We ran PBEsol on Mg2Au2Ga (Immm) and found that its heat of formation is -0.5 eV atom⁻¹. When BeHg₂Se₂Te (P3m1) is calculated with PBEsol, the polycrystalline shear modulus in the Voigt-Reuss-Hill approximation is 19.11 GPa, the isotropic Young's modulus in the Voigt–Reuss–Hill (VRH) scheme is 51.19 GPa, the elastic modulus C11 is 76.91 GPa, the elastic modulus C12 is 36.12 GPa, the elastic modulus C13 is 38.48 GPa and the elastic modulus C33 is 103.6 GPa. We ran r²SCAN on TaNbC₂ (P6̄m2) (remark: doubtful) and found that its average electron speed at the Fermi level is 4.747 10⁵ m/s. We ran r²SCAN on potassium hexafluorotantalate (KTaF₆) (P4₂/mcm) and found that its polycrystalline shear modulus in the Voigt-Reuss-Hill approximation is 3.92 GPa, its isotropic Young's modulus in the Voigt–Reuss–Hill (VRH) scheme is 11.11 GPa, its elastic modulus C11 is 31.69 GPa, its elastic modulus C12 is 21.62 GPa and its elastic modulus C13 is 16.35 GPa. We ran LDA (VWN) on La4NiPt3Sn2 (Cm) (+2% biaxial strain in the (010) plane) and found that its DOS within ~0.2 eV of EF is 0.675 states/eV per atom. When V7Ag (Im-3m) is calculated with PET-OMAD-S (machine-learned potential), the bulk elastic modulus is 173 GPa. We ran r²SCAN on LiSe₈ (Cm) and found that its crystal density is 3.833 g/cm^3, its mean nearest-neighbor separation is 2.257 Å, its lattice parameter a is 10.49 Å, its lattice constant b is 9.357 Å, its c-axis lattice parameter is 5.769 Å and its lattice parameter β (conventional cell) is 102.2 °. When Hf₃Pd₅ (P4/mmm) is calculated with PET-OMAD-S (machine-learned potential), the polycrystalline shear modulus in the Voigt-Reuss-Hill approximation is 48.04 GPa, the isotropic Young's modulus in the Voigt–Reuss–Hill (VRH) scheme is 131.0 GPa, the elastic modulus C11 is 191.2 GPa, the elastic modulus C12 is 163.9 GPa, the elastic modulus C13 is 117.4 GPa and the elastic modulus C33 is 261.0 GPa. We ran evGW0@PBEsol on monoclinic Ba₂BiTaO₆ and found that its calculated direct gap Eg,dir is 3.677 eV and its median of the optical transition energies is 8.082 eV. Experimentally, Ba2BiTaO6 (R-3) has a band gap of 3.2 eV (film, 40 nm, optical absorption). We ran PBEsol on HfTiV₂N₄ (Pmm2) (+0.8% uniaxial strain along [001]) and found that its DOS within ~0.2 eV of EF is 0.608 states/eV per atom, its strain energy Es is 0.739 meV per atom and its uniaxial normal stress (compression negative) is 3.301 GPa. When Ca₂HfBiO₆ (C2/m) is calculated with r²SCAN, the mean Ca-site bond distance (CN = 12) is 2.928 Å. When SrIr₃Zn₂ (P6/mmm) is calculated with r²SCAN, the crystal density is 12.55 g/cm^3, the mean nearest-neighbor separation is 2.671 Å, the lattice parameter a is 5.465 Å, the c-axis lattice parameter is 4.067 Å and the mean Zn-site bond distance (CN = 6) is 2.574 Å. We ran LDA on SrCaMo₂O₈ (I4̄) and found that its effective mass of electrons is 2.47 m0. When VMo₃Se₆Te₂ (P3m1) is calculated with HSE06+D3(BJ) (remark: doubtful: it includes the strain energy of another functional's geometry), the heat of formation is -0.6 eV atom⁻¹. When Y₉Al₃SO₂ (P3̄m1) (-0.75% uniaxial strain along [0001]) is calculated with HSE06, the DOS within ~0.4 eV of EF is 0.543 states/eV per atom. When delafossite YCuO₂ (R3̄m) (+1% biaxial strain in the (0001) plane) is calculated with OFR2 (remark: doubtful), the effective mass of electrons is 0.69 m0. We ran TM on Ti₄CoNiAl₅ (Pm) (-1% biaxial strain in the (010) plane) and found that its DOS within ~0.4 eV of EF is 0.591 states/eV per atom. When MgAl₂SnO₆ (P3̄m1) is calculated with SCAN0, the calculated band gap is 2.7 eV. When NaSrSbCl₆ (P312) (on the lattice of NaCaSbCl6) is calculated with MACE-MPA-0+D3(BJ) (machine-learned potential), the polycrystalline shear modulus in the Voigt-Reuss-Hill approximation is 9.37 GPa, the isotropic Young's modulus in the Voigt–Reuss–Hill (VRH) scheme is 25.17 GPa, the elastic modulus C11 is 40.02 GPa, the elastic modulus C12 is 24.97 GPa, the elastic modulus C13 is 20.10 GPa and the elastic modulus C33 is 33.17 GPa. When CuMoO4-III (P-1) (+2% biaxial strain in the (001) plane) is calculated with r²SCAN, the calculated band gap is 0.7 eV. We ran HSE06 on Fe3Si (Fm-3m) (+2.4% uniaxial strain along [001]) (remark: doubtful) and found that its strain energy Es is -16.17 meV per atom and its uniaxial normal stress (compression negative) is -5.381 GPa. We ran PET-OMAD-S (machine-learned potential) on Ti₄CdC₃ (P6₃/mmc) and found that its V/N is 12 A^3/atom. We ran PBEsol on AgCd₂AlSe₄ (Amm2) (remark: doubtful: it relaxed to a cell whose proportions differ from the given one's by over 8%) and found that its E − E(I4̄2m ordering) is 77.83 meV per atom. When HfCuSn (P6̄2m) is calculated with PET-OMat-S (machine-learned potential) (remark: without LO-TO splitting), the top zone-centre optical mode is 211 cm^-1. We ran HSE06 on tungsten diarsenide (WAs₂) (C2/m) (+2.4% biaxial strain in the (001) plane) and found that its DOS within ~0.2 eV of EF is 0.347 states/eV per atom. We ran PBEsol on W₃MoSi₂ (Fmm2) (+2% uniaxial strain along [100]) and found that its V/N is 14 A^3/atom. When Cs₂VBr₄I₂ (I4/mmm) is calculated with r2SCAN-L (remark: doubtful: the cells may be in different spin or electronic states, so their differences needn't come from the stated change), the DOS within ~0.2 eV of EF is 0.620 states/eV per atom. When TiAg6Al (Pmm2) is calculated with vdW-DF-C09, the heat of formation is 0.0 eV atom⁻¹. When C₇H₈N₄Te (P2₁) (-2% biaxial strain in the (010) plane) is calculated with HSE06+D3, the calculated band gap is 2.4 eV. We ran RPA@r2SCAN on MoCoGaC (P-6m2) and found that its total-energy difference E − E_P3̄m1 is 24.06 meV per atom. When RuAs4 (C2221) is calculated with HSE12s+SOC, the calculated direct gap Eg,dir is 1.349 eV and the orientationally averaged effective hole mass (harmonic average) is 0.507 m0. When AgMn₂SbTe₄ (I4̄2m) is calculated with SevenNet-l3i5 (machine-learned potential) (remark: not the ground state), the bulk elastic modulus is 32 GPa.